Simulation summary

- rhombohedral AlMnGd₂O₆ (R-3), P = 8 GPa: PBE net spin moment 1.80 μB per atom
- rhombohedral MnEuO₂ (R-3m), (0001)-plane biaxial strain: +1%: PBE (remark: not the ground state) net spin moment 2.87 μB per atom
- CrMnS₂Br₂, isolated sheet, cell parameters taken from CoCrS₂Br₂: r2SCAN net spin moment 1.17 μB per atom
- calcite-type VBO₃: PBE net spin moment 0.40 μB per atom [measured: net moment = 0.362 μB/atom (from static magnetisation)]
- tetragonal Ni₂La₂SrO₇ (I4/mmm): r2SCAN net spin moment 0.17 μB per atom
- rhombohedral Fe₄NiMgO₈ (R3m), P = 3 GPa: SCAN net spin moment 0.86 μB per atom [measured: Fe4NiMgO8 (alloy, Fd-3m): saturation moment per atom = 0.2132 μB (nanostructure, 5 K, SQUID saturation magnetization)]
- MnCoIr (Imma): PBEsol (remark: not the ground state) net spin moment 1.75 μB per atom
- tetragonal VWO₄ (I-4m2): PBE net spin moment 0.43 μB per atom
- LaBiFe2O6 (P4/mmm): PBE net spin moment 0.57 μB per atom
- Mo4Cr2InO17 (P-3m1): r2SCAN net spin moment 0.12 μB per atom
- cubic AlFe₂Mo (Fm-3m): AM05 (remark: not the ground state) net spin moment 0.19 μB per atom
- hcp Co, P = 6 GPa: LDA net spin moment 1.48 μB per atom [measured: Co (hcp, P63/mmc) at ambient pressure: saturation moment per atom = 1.7 μB]
- Heusler SnMnNi₂: PBEsol net spin moment 1.03 μB per atom [measured: saturation moment per atom = 1.02 μB]
- tetragonal PdCoFe₂ (P4/mmm), (001)-plane biaxial strain: -1%: PBE net spin moment 1.89 μB per atom
- Sb2TiAlO6 (Pmm2): r2SCAN net spin moment 0.08 μB per atom
- rhombohedral SnMn₃N (R-3m), +1.5% biaxial (0001) strain at constant perpendicular cell length: PBE net spin moment 0.00 μB per atom [measured: unstrained SnMn3N (perovskite, Pm-3m): saturation moment per atom = 0.396 μB (ferromagnetic, per Mn atom)]